- NiAs-type PdSb, at p = 1 GPa: GGA-PBE density of states within about 0.2 eV of the Fermi energy 0.465 states/eV per atom, average Fermi velocity 7.909 10⁵ m/s
- layered perovskite Sr2MoO4 (I4/mmm), +1.2% uniaxial strain along [110]: WC density of states within about 0.2 eV of the Fermi energy 0.369 states/eV per atom
- TiNi4Al (F-43m), biaxially strained by -2.4% in the (001) plane: GGA-PBEsol density of states within about 0.2 eV of the Fermi energy 0.844 states/eV per atom, energy difference ΔE with respect to the unstrained lattice 13.21 meV/atom, half-trace of the in-plane stress tensor (compression negative) -7.261 GPa
- rock-salt HgTe (Fm-3m): GGA-PBEsol density of states within about 0.2 eV of the Fermi energy 0.553 states/eV per atom, average Fermi velocity 8.906 10⁵ m/s, Hill-averaged shear modulus G_H 20.07 GPa, polycrystalline Young's modulus (Hill) 54.21 GPa, Poisson's ratio from the Hill-averaged bulk and shear moduli 0.350, isotropic aggregate V_P 2.941 km/s [experiment: HgTe (F-43m): shear modulus 14.6 GPa (290 K, Hill average from single-crystal stiffnesses), Young's modulus 39.4 GPa (290 K, Hill average from single-crystal stiffnesses), Poisson's ratio 0.344 (isotropic average of measured elastic constants), longitudinal speed of sound 2.76 km/s (298 K)]
- CuO4I (I-42m), in the unit cell of AgO4I: r2SCAN+rVV10 (remark: doubtful) density of states within about 0.2 eV of the Fermi energy 0.193 states/eV per atom
- YFeO3 (P63/mmc), +4.5% biaxial strain in the (0001) plane: DFT-LDA (remark: not the ground state) density of states within about 0.2 eV of the Fermi energy 0.702 states/eV per atom, spin polarization ratio near the Fermi energy -63.36 %, maximum spin magnetic moment on a single atom 2.926 μB
- NiAs-type MoN (P63/mmc), +2.25% biaxial strain in the (0001) plane: GGA-PBE density of states within about 0.2 eV of the Fermi energy 0.487 states/eV per atom, average Fermi velocity 6.522 10⁵ m/s, energy difference ΔE with respect to the unstrained lattice 18.99 meV/atom, half-trace of the in-plane stress tensor (compression negative) 13.46 GPa
- AlBSb2 (R3m), at p = 3 GPa: GGA-PBE density of states within about 0.2 eV of the Fermi energy 0.086 states/eV per atom
- LiPtF6 (R-3): DFT-LDA density of states within about 0.2 eV of the Fermi energy 0.891 states/eV per atom
- Ti2MoPtSi4 (Pm), at 4 GPa: DFT-LDA density of states within about 0.2 eV of the Fermi energy 0.477 states/eV per atom
- ZrS2 (P-3m1), on the lattice of TiS2: DFT-LDA density of states within about 0.2 eV of the Fermi energy 0.162 states/eV per atom, average Fermi velocity 4.796 10⁵ m/s
- CuIn2SnO6 (P-6m2), biaxially strained by +1% in the (0001) plane: BLYP density of states within about 0.2 eV of the Fermi energy 0.505 states/eV per atom, maximum spin magnetic moment on a single atom 0.000 μB
- Hf2Nb (P-3m1): WC density of states within about 0.2 eV of the Fermi energy 0.997 states/eV per atom
- ZrCr3N4 (Cmmm), at p = 3 GPa: r²SCAN density of states within about 0.2 eV of the Fermi energy 0.187 states/eV per atom, spin polarization ratio near the Fermi energy -9.96 %, maximum spin magnetic moment on a single atom 2.831 μB
- ordered EuCd0.5Zn0.5 (P4/mmm), at p = 2 GPa: RPBE (remark: doubtful) density of states within about 0.2 eV of the Fermi energy 0.582 states/eV per atom, average Fermi velocity 5.350 10⁵ m/s, spin polarization ratio near the Fermi energy -1.24 %
- MnFePtCo (P4mm): GGA-PBEsol density of states within about 0.2 eV of the Fermi energy 0.789 states/eV per atom, maximum spin magnetic moment on a single atom 3.391 μB
- NbTi3Si2Ge2 (Pmmm), at p = 7.5 GPa: rSCAN density of states within about 0.2 eV of the Fermi energy 0.531 states/eV per atom
- PbHgTe2 (R-3m): GGA-PBEsol density of states within about 0.2 eV of the Fermi energy 0.355 states/eV per atom, average Fermi velocity 7.162 10⁵ m/s
- Li2Ag (R3m): rev-vdW-DF2 density of states within about 0.2 eV of the Fermi energy 0.363 states/eV per atom, average Fermi velocity 8.948 10⁵ m/s
- CdTiH3F3 (Pmmm): GGA-PBEsol density of states within about 0.2 eV of the Fermi energy 0.125 states/eV per atom, spin polarization ratio near the Fermi energy 61.25 %, maximum spin magnetic moment on a single atom 0.325 μB
- Si5C3Ge2 (I-4m2), biaxially strained by +3% in the (001) plane: r2SCAN+rVV10 density of states within about 0.2 eV of the Fermi energy 0.066 states/eV per atom
- CsCl-type MgAu, at p = 4 GPa: GGA-PBEsol density of states within about 0.2 eV of the Fermi energy 0.262 states/eV per atom, average Fermi velocity 13.12 10⁵ m/s, temperature of fusion (T_fus) 1662 K [experiment: MgAu (Pm-3m) at ambient pressure: melting point 1423 K]
- BaAlGe (P-6m2), biaxially strained by +2.25% in the (0001) plane: GGA-PBEsol density of states within about 0.2 eV of the Fermi energy 0.573 states/eV per atom, average Fermi velocity 4.636 10⁵ m/s, energy difference ΔE with respect to the unstrained lattice 10.08 meV/atom, half-trace of the in-plane stress tensor (compression negative) 2.393 GPa
- CoNiGeSi (P2_1), biaxially strained by -0.5% in the (010) plane: r2SCAN+rVV10 density of states within about 0.2 eV of the Fermi energy 0.443 states/eV per atom